{"formula": "CuBa2Te3", "sg": "P-6", "xc": "DFT-r2SCAN", "cell volume per atom [Å^3/atom]": 48.6}
{"formula": "VNbO4", "sg": "Cm", "xc": "DFT-r2SCAN", "remark": "doubtful: it includes the strain energy of another functional's geometry", "formation energy from the elements [eV atom⁻¹]": -2.69}
{"formula": "CoPtOSe", "sg": "R3m", "case": "+0.75% uniaxial strain along [1-100]", "xc": "DFT-PBE", "lattice parameter along the a axis [Å]": 3.158, "lattice constant c [Å]": 19.98, "density [g/cm3]": 10.13, "average nearest-neighbor distance [Å]": 2.074, "minimum first-shell coordination distance d_min of Pt [Å]": 1.994, "longest Pt bond length in the first coordination shell [Å]": 1.994}
{"formula": "Si", "sg": "I-43m", "case": "at 1.5 GPa", "xc": "DFT-PBE", "direction-averaged hole mass m_h (harmonic mean) [mₑ]": 0.411, "expt.": "Si (Fd-3m) at ambient pressure: hole mass = 0.49 m_e (300 K)"}
{"formula": "fcc Co", "xc": "DFT-r2SCAN", "DOS near E_F (about ±0.2 eV) [states/eV per atom]": 0.648, "average Fermi velocity [10⁵ m/s]": 5.397, "spin polarization around the Fermi energy [%]": -60.67, "Voigt–Reuss–Hill shear modulus [GPa]": 104.3, "E_Hill [GPa]": 267.8, "second-order elastic constant C11 [GPa]": 279.6, "expt.": "Young's modulus = 199.7 GPa (β (fcc), 298 K), C11 = 225 GPa (298 K); Co (P63/mmc): shear modulus = 75 GPa"}
{"formula": "TiSiO4", "sg": "C222_1", "xc": "rigid-ion Morse (force field)", "Voigt–Reuss–Hill shear modulus [GPa]": 25.27, "E_Hill [GPa]": 36.28, "Poisson's ratio ν_H in the Hill approximation": -0.282, "longitudinal wave speed c_L in a polycrystal [km/s]": 4.502, "v_t (polycrystal) [km/s]": 3.516, "Debye temperature from elastic constants [K]": 418.6}
{"formula": "Cd3BN3", "sg": "P4/mmm", "case": "+1% uniaxial strain along [100]", "xc": "WC", "DOS near E_F (about ±0.2 eV) [states/eV per atom]": 0.084, "E_strain [meV per atom]": 0.604, "uniaxial stress σ (positive in tension) [GPa]": 1.463}
{"formula": "Al2YLaO6", "sg": "P4/mmm", "case": "+3% biaxial strain in the (001) plane", "xc": "DFT-PBE", "cell volume per atom [Å^3/atom]": 11.1}
{"formula": "Mg2AsI", "sg": "R3m", "case": "+1.5% uniaxial strain along [11-20]", "xc": "SCAN", "cell volume per atom [Å^3/atom]": 31.9}
{"formula": "BiNaS2", "sg": "R-3m", "xc": "vdW-DF-cx", "theoretical min. direct gap [eV]": 1.602, "expt.": "BiNaS2 (alloy, Fm-3m): band gap = 1.4 eV (nanostructure, optical absorption)"}
{"formula": "Ga2Sc5N7", "sg": "C2/m", "xc": "DFT (LDA)", "remark": "doubtful: it includes the strain energy of another functional's geometry", "formation energy from the elements [eV atom⁻¹]": -1.70}
{"formula": "beta-Si3N4", "case": "-0.5% uniaxial strain along [0001]", "xc": "DFT-r2SCAN", "theoretical min. direct gap [eV]": 5.272, "expt.": "unstrained Si3N4 (c (cubic), Fd-3m): band gap = 4.8 eV"}
{"formula": "ScI3O9", "sg": "P6_3", "xc": "SevenNet-0 (machine-learned potential)", "remark": "without LO-TO splitting", "highest Γ-point phonon frequency [cm⁻¹]": 792}
{"formula": "GeZrO3", "sg": "Pm-3m", "xc": "DFT-PBE", "theoretical bandgap energy [eV]": 1.38}
{"formula": "Cu2ZnGeSe4", "sg": "I-4", "xc": "PET-OMat-S+D3(BJ) (machine-learned potential)", "second-order elastic constant C44 [GPa]": 38.42}
{"formula": "Gd2O2Se", "sg": "P-3m1", "case": "-2.4% uniaxial strain along [0001]", "xc": "DFT-PBE", "cell volume per atom [Å^3/atom]": 18.1, "expt.": "unstrained Gd2O2Se (P-3m1): volume = 17.81 Å³/atom (diffraction)"}
{"formula": "AlInO3", "sg": "Pm-3m", "xc": "DFT-PBE", "density [g/cm3]": 6.158, "average nearest-neighbor distance [Å]": 2.010, "lattice parameter along the a axis [Å]": 3.713, "mean bond length between the In site and its 12 nearest neighbours [Å]": 2.625}
{"formula": "monoclinic GaInO3", "case": "-3% biaxial strain in the (001) plane", "xc": "DFT-PBEsol", "average electron effective mass [mₑ]": 0.21}
{"formula": "Ga2AlIn3P6", "sg": "P31m", "xc": "PET-OMAD-S (machine-learned potential)", "cell volume per atom [Å^3/atom]": 22.8}
{"formula": "ZrPbSrBaO6", "sg": "F-43m", "xc": "revPBE", "remark": "doubtful", "direction-averaged hole mass m_h (harmonic mean) [mₑ]": 1.280}
{"formula": "TiHfSrBaO6", "sg": "Pmmm", "case": "-1.5% uniaxial strain along [001]", "xc": "DFT-PBE", "theoretical min. direct gap [eV]": 2.398}
{"formula": "InSbSeTe2", "case": "freestanding sheet", "xc": "DFT-PBEsol", "theoretical bandgap energy [eV]": 0.48}
{"formula": "cubic Na3SbSe4", "sg": "I-43m", "case": "-1.2% biaxial strain in the (001) plane", "xc": "GW (G0W0@PBE)", "theoretical bandgap energy [eV]": 2.02}
{"formula": "IrTiO4", "sg": "Cmmm", "xc": "DFT-PBEsol", "formation energy from the elements [eV atom⁻¹]": -1.94}
{"formula": "AlCo", "sg": "P6_3/mmc", "case": "on the lattice of CoCu", "xc": "LAK", "DOS near E_F (about ±0.2 eV) [states/eV per atom]": 0.983, "average Fermi velocity [10⁵ m/s]": 3.093, "spin polarization around the Fermi energy [%]": -68.28, "largest single-site spin moment (m_max) [μB]": 1.526}
{"formula": "PtTiSe2Te2", "sg": "P-3m1", "case": "at 3 GPa", "xc": "rev-vdW-DF2", "net magnetization [μ_B/atom]": 0.05}
{"formula": "WMoS4", "case": "sheet, +4% biaxial strain in its plane", "xc": "PET-OMAD-S (machine-learned potential)", "E_strain [meV per atom]": 46.44, "average in-plane stress (tensile positive) [N/m]": 6.029}
{"formula": "GaInO2", "sg": "P4mm", "xc": "DFT (LDA)", "DOS near E_F (about ±0.2 eV) [states/eV per atom]": 0.236}
{"formula": "τ-Al2Ni21B6", "xc": "DFT-PBE", "lattice parameter along the a axis [Å]": 10.44}
{"formula": "AlGa2InP4", "sg": "Cm", "case": "at 1.5 GPa", "xc": "GFN1-xTB (tight binding)", "cell volume per atom [Å^3/atom]": 22.4}
{"formula": "simple cubic Sb", "xc": "DFT-PBE", "remark": "doubtful", "DOS near E_F (about ±0.2 eV) [states/eV per atom]": 0.518}
{"formula": "anti-Ruddlesden-Popper Sr4Sb2O", "sg": "I4/mmm", "xc": "vdW-DF2", "cell volume per atom [Å^3/atom]": 32.4}